1. CuInSSe (R3m), Sn substituting for In, 1 in 7: PBE unit-cell parameter a 4.018 angstrom, cell parameter along the c axis 20.37 angstrom, mean distance between the dopant and its 4 nearest neighbours 2.824 angstrom, change in cell volume per atom 1.008 %
2. SiC (P63/mmc), (11-20) surface, 4.3 Å film: PBEsol (remark: doubtful) D(E) averaged from about 0.4 eV below to about 0.4 eV above E<sub>F</sub> 0.433 states/eV per atom
3. monoclinic Sb<sub>4</sub>Se<sub>3</sub>Te<sub>3</sub> (C2/m), free-standing 2D crystal, 2L: PBE+D3(BJ) E<sub>vac</sub> − E<sub>VBM</sub> 4.87 eV
4. orthorhombic Fe<sub>3</sub>CoB<sub>2</sub> (Fmm2): PBE volume per atom 8.9 Å^3/atom
5. trigonal In<sub>6</sub>N<sub>5</sub>P (P3m1), Sn replacing In (site 1 of 6), 5.56% Sn-doped: PBE D(E) averaged from about 0.4 eV below to about 0.4 eV above E<sub>F</sub> 0.061 states/eV per atom
6. orthorhombic Ti<sub>2</sub>N<sub>2</sub>ClBr (Pmm2), free-standing 2D crystal, 2L: PBE+D3(BJ) average nearest-neighbor distance 2.174 angstrom, thickness t measured between outermost atomic centres 13.40 angstrom, mean layer spacing 8.052 angstrom
7. tetragonal Sr<sub>4</sub>Zr<sub>3</sub>SnO<sub>12</sub> (P4/m): rigid-ion Morse (force field) volume per atom 13.9 Å^3/atom
8. InSb (Pmmn), (010) surface, 9.1 Å film: PET-MAD-S 1.6 (machine-learned potential) (remark: doubtful) E<sub>surf</sub> 0.37 J/m2
9. cubic Rb<sub>2</sub>CdHgF<sub>6</sub> (Fm-3m): WC volume per atom 18.0 Å^3/atom
10. ZrTiO4 (Pmc21): MACE-MPA-0+D3(BJ) (machine-learned potential) bulk modulus K 43 GPa [measured: ZrTiO4 (columbite-type (alpha-PbO2), disordered cations, Pbcn): bulk modulus 144 GPa (ceramic, 300 K, high-pressure x-ray diffraction)]
11. InGaAl2O6 (R3), Sn atom occupying an Al lattice site (site 2 of 2), 1 in 8: vdW-DF2 calculated largest energy gap near the Fermi level 2.388 eV, calculated electronic gap between occupied and empty levels 0.000 eV
12. LiGe2N3 (Cmc21), (110) surface, 14.3 Å film: r2SCAN E<sub>vac</sub> − E<sub>VBM</sub> 5.88 eV
13. cubic SrHg (Pm-3m), Ga replacing Hg, 1-in-16 replacement: WC D(E) averaged from about 0.4 eV below to about 0.4 eV above E<sub>F</sub> 0.605 states/eV per atom
14. orthorhombic Ta<sub>2</sub>WMoSi<sub>8</sub> (Cmm2), Nb replacing Ta (site 1 of 2), 25% Nb-doped: r2SCAN D(E) averaged from about 0.4 eV below to about 0.4 eV above E<sub>F</sub> 0.231 states/eV per atom
15. InAl2Sb2As (P3m1), neutral Sb vacancy (next to 3 Al and 1 In), 24-atom cell: PBEsol (remark: doubtful: the moment doesn't fit the electron count, so bands are partly filled on this k-mesh) total spin magnetic moment of the cell 0.670 μB, largest local magnetic moment (spin contribution) 0.046 μB
16. Bi2SbAsS3Te3, sheet: LDA (remark: doubtful) electron affinity χ 5.23 eV